DFT results

* TiVCSi (space group P-3m1, trigonal), -2.4% uniaxial strain along [0001], other dimensions held: HSE12s density of states within about 0.2 eV of the Fermi level 0.314 states/eV per atom, energy relative to the unstrained cell 8.883 meV/atom, uniaxial stress, positive in tension -10.25 GPa
* AgIn4 (space group I41/a, tetragonal): PET-OMat-S (machine-learned potential) volume 26 Å³ per atom
* 2H-TaS2 (space group P63/mmc): PET-OMat-S (machine-learned potential) (remark: doubtful: it includes the strain energy of another functional's geometry) formation energy -1.0 eV per atom; vs experiment: formation enthalpy -354 kJ/mol (powder, Kubaschewski's thermochemical tables)
* U4Ir4TlIn (space group P4/m, tetragonal), +0.75% biaxial strain in the (001) plane: PBEsol volume 20 Å³ per atom
* Ir7Ge3Si (space group P-6m2, hexagonal), on the lattice of Pt7Ge3Si: OFR2 density of states within about 0.4 eV of the Fermi level 0.751 states/eV per atom
* Y4N2STeSe (space group P1): HSE06 volume 23 Å³ per atom
* BaOsF6 (space group R-3, rhombohedral): SevenNet-l3i5 (machine-learned potential) (remark: without LO-TO splitting) highest zone-center phonon 602 cm⁻¹
* Ga5AsSe4 (space group Immm, orthorhombic): HSE06 volume 20 Å³ per atom
* LaLuAl2O6 (space group P4/mmm, tetragonal), at 6 GPa: vdW-DF2 electron effective mass 0.65 electron masses
* TiPt2S6 (space group R-3, rhombohedral), at 3 GPa: r2SCAN+D3(BJ) hole mass (harmonic mean over directions) 0.650 m_e
* PbCdSn2S4 (space group I4/mmm, tetragonal): SevenNet-0 (machine-learned potential) lowest optical phonon at the zone centre (negative if imaginary) -126.5 cm⁻¹
* Ba3Gd2Se6 (space group I4/mmm, tetragonal), on the lattice of Ba3Lu2Se6: HSE06 magnetic moment 1.3 μB per atom
* ordered Ga0.25Al0.75N (space group C2/m, monoclinic): PBEsol (remark: doubtful) hole mass (harmonic mean over directions) 0.807 m_e
* Sr2Sc2O5 (space group P4/mmm, tetragonal): DD-RSH-CAM calculated band gap 4.8 eV
* Ta4Pt5Pd (space group P4/mmm, tetragonal), +4.5% uniaxial strain along [100], other dimensions held: r2SCAN calculated band gap 0.0 eV
* K2Te5 (space group C2/m): PBEsol shear modulus (Hill average) 8.52 GPa, Young's modulus (Hill average) 22.47 GPa, Poisson's ratio (Hill average) 0.318, longitudinal speed of sound in a polycrystal 2.601 km/s, transverse speed of sound in a polycrystal 1.343 km/s, elastic Debye temperature 135.7 K
* NbWFe2Co8 (space group P-4m2, tetragonal): r2SCAN (remark: doubtful) volume 12 Å³ per atom
* TiSe (space group Pnma, orthorhombic), +0.8% uniaxial strain along [001]: r2SCAN lattice constant a 6.442 Å, lattice constant b 3.478 Å, lattice constant c 6.288 Å, density 5.979 g/cm³, mean distance to the nearest neighbour 2.536 Å, shortest distance from Se to its first shell of neighbours 2.536 Å; vs experiment: TiSe (Pnma): a = 6.462, b = 3.494, c = 6.222 Å (X-ray diffraction, on the paper's own axes)
* Ga4Al3SbAs6 (space group R3m, rhombohedral), +0.75% shear strain between [11-20] and [0001]: PBEsol calculated band gap 0.0 eV
* AlAsO4 (space group C2221, orthorhombic): SevenNet-l3i5+D3(BJ) (machine-learned potential) bulk modulus 16 GPa; vs experiment: AlAsO4 (low-quartz type, P3121): bulk modulus 36 GPa (single crystal, single-crystal X-ray diffraction in diamond-anvil cell)
* SnO2 (space group Fd-3m, cubic): QSGW calculated band gap 5.1 eV; vs experiment: SnO2 (tetragonal, P42/mnm): band gap 3.54 eV (300 K)
* Mo2W3Ni (space group Amm2), at 8 GPa: PBEsol volume 14 Å³ per atom
* ZnPb3S3Se (space group R3m, rhombohedral): HSE06 calculated band gap 0.6 eV
* TaGe (space group P213, cubic): PBEsol density of states within about 0.2 eV of the Fermi level 0.322 states/eV per atom